Calculated properties

We ran r2SCAN+D3(BJ)-ATM on Cu2S (copper(I) sulfide) in P43212, tetragonal (+1% uniaxial strain along [110], other dimensions held) (remark: doubtful) and found that its hole effective mass (harmonic mean over directions) is 0.996 m_0. Measurements on unstrained Cu2S (γ) find a hole mass of 1.7 m_e (300 K).
We ran Tersoff (force field) on wurtzite gallium arsenide (-3% biaxial strain in the (0001) plane) and found that its lowest optical-branch frequency at the BZ center (negative for an imaginary mode) is 85.66 cm⁻¹.
We ran r2SCAN+D3(BJ) on WSe3 (tungsten triselenide) in Pm-3m, cubic (remark: doubtful) and found that its average Fermi velocity is 5.709 10⁵ m/s.
We ran PBE on BiNaO2 in R-3m, rhombohedral (+3% biaxial strain in the (10-10) plane) and found that its mean atomic volume is 16.3 Å³/atom. Experiment gives unstrained BiNaO2 (C2/c) a volume of 15.60 Å³/atom (diffraction).
We ran r²SCAN on GeSi5 in Imm2, orthorhombic (+3.6% shear strain between [100] and [001]) and found that its average nearest-neighbor distance is 2.347 angstrom, its shortest center-to-vertex distance in the Ge coordination polyhedron is 2.373 angstrom and its maximum distance from Ge to its first-shell neighbors is 2.411 angstrom.
We ran PW91 on L12 Pt3Sn in Pm-3m, cubic (-2.25% biaxial strain in the (110) plane) (remark: without LO-TO splitting) and found that its highest phonon wavenumber at q = 0 (without LO–TO splitting) is 174 cm⁻¹.
When InPd2Sr2 in C2/c, monoclinic (+1.6% uniaxial strain along [001]) is calculated with r2SCAN+rVV10, the mean atomic volume is 25.3 Å³/atom. In experiments on unstrained InPd2Sr2 (C2/c), the volume is 25.54 Å³/atom (diffraction).
When AsGa2P in P3m1, trigonal (-3% biaxial strain in the (10-10) plane) is calculated with PET-OMat-S (machine-learned potential), the lowest optical-branch frequency at the BZ center (negative for an imaginary mode) is 55.27 cm⁻¹.
We ran r²SCAN on ThGeO4 (thorium germanate) in I41/a, tetragonal (-0.75% biaxial strain in the (001) plane) and found that its theoretical min. direct gap is 4.939 eV.
When AlBN2 in Pmmn, orthorhombic (at 3 GPa) is calculated with rev-vdW-DF2, the a is 2.761 angstrom, the b lattice parameter is 5.150 angstrom, the cell parameter along the c axis is 5.057 angstrom, the D_calc is 3.038 g/cm^3, the average nearest-neighbor distance is 1.558 angstrom and the shortest center-to-vertex distance in the N coordination polyhedron is 1.460 angstrom.
We ran RPBE on C15 Mn2Zr and found that its density of states within about 0.2 eV of the Fermi energy is 1.051 states/eV per atom, its spin polarization near the Fermi level is 45.86 % and its highest spin moment of any atom is 0.998 μB.
We ran r²SCAN on Bi2Cd2O7 in C2/m, monoclinic and found that its heat of formation is -0.92 eV atom⁻¹.